DFT results

1. cubic La₃OSn (Pm3̄m), +1.6% biaxial strain parallel to (001): LDA volume 25 Å³ per atom
2. tetragonal Ag₂CaS₄ (I4₁/a): BEEF-vdW volume 22 Å³ per atom
3. trigonal As₂Ba₂Sr (P3̄m1): r²SCAN volume 37 Å³ per atom
4. tetragonal ordered Sn₀.₈₇₅Ge₀.₁₂₅ (I4̄2m): PET-OMat-S (machine-learned potential) volume 27 Å³ per atom
5. tetragonal NbO₁₀P₂Sb (P4mm): r²SCAN volume 12 Å³ per atom
6. Ti6Ga2C (Fm-3m): HSE (remark: doubtful) volume 15 Å³ per atom
7. cubic PdSiTe (F4̄3m): r2SCAN-L volume 22 Å³ per atom
8. monoclinic Sc₂Te₃ (C2/c): HISS+SOC volume 30 Å³ per atom; vs measured: Sc2Te3 (Fddd): volume 29.41 Å³/atom (298 K, diffraction)
9. orthorhombic AlAsBi₃In₃ (Pmm2): r²SCAN volume 34 Å³ per atom
10. rhombohedral IrLiS₂ (R3̄m): SOGGA volume 15 Å³ per atom
11. face-centered cubic Pt: LDA volume 15 Å³ per atom; vs measured: volume 15.09 Å³/atom (diffraction)
12. BaSrCa2Sb2O (I4mm): GGA-PBEsol volume 28 Å³ per atom